Calculated properties

A disordered solid solution of Sr₁.₉Ba₁.₁V₂O₈ (space group R-3m) was studied in HSE06 hybrid DFT (remark: The cell didn't keep the structure that is given, since the atoms of one kind of site moved 0.17 Å together, so its values are those of a distorted form), where its calculated band-gap energy equals 5.33 eV.
Pr on Ce's site in CeSiO4 (space group I41/amd) was studied in r²SCAN with HSE06 band edges (remark: further charges may be stable), where its PL FWHM (300 K, electron capture, initial charge 0) equals 0.55 eV.
Within r2SCAN meta-GGA, TiTa₂C₃(0 0 1) surface (space group Immm) (top layer half a layer of TiC, then TaC) is found to have an E_surf of 2.67 J/m2.
Within r2SCAN meta-GGA, the (100) surface of In2Mo3O12 (space group Pbcn) (ending in O over O and MoO) is found to have an outward displacement of the outermost O atoms relative to the slab centre of -0.11 Å.
ordered CuBSe₀.₅S₁.₅(1 1 -1) surface (space group C2) (top layer S, then B, from the bulk band edges) was studied in r2SCAN meta-GGA, where its ionisation energy equals 5.18 eV.
Within HSE06 hybrid DFT, the point defect P(Cd) in chalcopyrite CdSnP₂ (space group I-42d) is found to have a triple donor level (+3/+2) above Ev of 0.14 eV, a triple donor level (+3/+2) below Ec of 1.06 eV, a double donor level (+2/+1) above Ev of 0.32 eV, a double donor level (+2/+1) below Ec of 0.88 eV, a donor level (+1/0) above Ev of 1.16 eV and a donor ionization energy (+1/0) of 0.04 eV.
Within r2SCAN meta-GGA, Sc₆NiTe₂(0001) surface (space group P-62m) (top layer Sc₃Ni, then Sc₃Te₂) is found to have an E_vac − EF of 3.25 eV.
Within r2SCAN meta-GGA, Y₆In₂N(1 0 0) surface (space group Fm-3m) (top layer Y₄N, then Y₂In₂ and, on the other side, top layer Y₂In₂, then Y₄N) is found to have a mean surface energy γ of 1.02 J/m2 and a directionally averaged mean tensile surface stress f of 1.7 N/m.
Within r2SCAN meta-GGA, Ti₅Sn₃(10-10) surface (space group P6₃/mcm) (top layer Sn, then Ti) is found to have an E_vac − EF of 4.45 eV.
La₆Sn₃O₂(0 0 1) surface (space group I4/mmm) (top layer La, then Sn) was studied in r2SCAN meta-GGA, where its direction-averaged surface stress (tensile positive) equals 0.5 N/m.
Within r2SCAN meta-GGA, the (10-14) surface of TbZnSn (space group P63/mmc) (ending in Zn over Sn) is found to have an outward displacement of the outermost Zn atoms relative to the slab centre of -0.54 Å.
Within r²SCAN+rVV10, ZrBr (space group R-3m) is found to have a volume of 25.1 Å³ per atom. Experiment gives it a volume of 24.86 Å³/atom (diffraction).